formula & symmetry & case & measured & functional & remark & result \\
\hline
AgEuSeF & No. 129 & +2% uniaxial strain parallel to [110] & - & DFT-HSE06 & without LO-TO splitting & maximum zone-center phonon frequency (no LO-TO splitting) 273 cm⁻¹ \\
Zn2CdMg2Se5 & No. 160 & +1.5% equibiaxial strain in (0001), other strain components zero & - & DFT-r2SCAN & without LO-TO splitting & maximum zone-center phonon frequency (no LO-TO splitting) 312 cm⁻¹ \\
GeSbTe3 & No. 160 & - & - & DFT (LDA) & - & average volume per atom 28.3 Å³ per atom \\
ScKSe2 & No. 166 & - & - & AM05 & - & E_form -1.71 eV per atom \\
NbW2Ta & No. 216 & in the TaW2Mo lattice & - & LAK & - & DOS within ~0.2 eV of EF 0.715 states/eV per atom \\
Hf3S & No. 167 & in the Ti3S lattice & - & DFT-r2SCAN & - & lowest zone-centre optic mode frequency (negative when imaginary) 40.88 cm⁻¹ \\
Hf3ZrO8 & C2/m & - & - & HSE06+BSE & - & binding energy Eb of the lowest-energy direct exciton 0.565 eV; RI at 589 nm (incl. excitons) 2.110 \\
Ni3Ba & No. 166 & - & - & OFR2 & - & E_form -0.03 eV per atom \\
ZnGeO3 & No. 51 & - & - & HLE17 & - & theoretical bandgap energy 2.27 eV \\
ZnNb4SiC2 & No. 187 & - & - & DFT-PBEsol & - & K0 190 GPa \\
Al4CuRh2 & No. 123 & - & - & OFR2 & doubtful: it includes the strain energy of another functional's geometry & E_form -0.65 eV per atom \\
Sr2OIBr & No. 46 & +0.75% biaxial strain parallel to (100) & - & MACE-MPA-0 (machine-learned potential) & - & strain energy per atom 0.532 meV per atom; average in-plane stress (σxx + σyy)/2 (tensile > 0) 0.358 GPa \\
Pb3ZrO8 & No. 21 & - & - & DFT-PBEsol & doubtful & harmonic average of the effective mass of holes over crystal directions 5.566 m_e \\
CoBa3N2O & No. 123 & - & - & DFT-r2SCAN & - & DOS within ~0.2 eV of EF 0.144 states/eV per atom; spin polarization near the Fermi level 59.53 %; maximum local spin moment 2.127 μ_B \\
Pd3AuW2 & No. 25 & - & - & r2SCAN+SOC & - & DOS within ~0.2 eV of EF 0.511 states/eV per atom \\
GaAg2CaS4 & No. 121 & - & - & DFT-HSE06 & doubtful: it includes the strain energy of another functional's geometry & E_form -0.82 eV per atom \\
PdCaSi & No. 129 & - & - & DFT-HSE06 & - & DOS within ~0.2 eV of EF 0.450 states/eV per atom \\
β-GaS & - & +0.75% uniaxial strain parallel to [0001] & unstrained GaS (P63/mmc): smallest direct gap = 2.92 eV (modulated reflectance at room temperature) & HSE06+D3(BJ) & - & theoretical minimum direct band gap 2.819 eV \\
A15 W & - & - & band gap = 0 eV (β, a metal, no gap) & N12-SX & - & theoretical bandgap energy 0.00 eV \\
Cd3MgS4 & No. 156 & -1.5% uniaxial strain parallel to [0001] & - & DFT-PBEsol & without LO-TO splitting & maximum zone-center phonon frequency (no LO-TO splitting) 356 cm⁻¹ \\
AlV2C MAX phase & - & - & - & DFT-HSE06 & without LO-TO splitting & maximum zone-center phonon frequency (no LO-TO splitting) 713 cm⁻¹ \\
CuSiP2 & I-42d & on the lattice of CuGeP2 & - & DFT-r2SCAN & - & average nearest-neighbour interatomic distance 2.294 Å; mean distance between the silicon site and the 4 closest atoms 2.294 Å \\
ZnYAgCa & No. 99 & - & - & DFT-r2SCAN & - & average volume per atom 24.0 Å³ per atom \\
AlB2PAs2 & No. 44 & +2% uniaxial strain parallel to [010] & - & DFT-PBEsol & - & theoretical minimum direct band gap 1.002 eV \\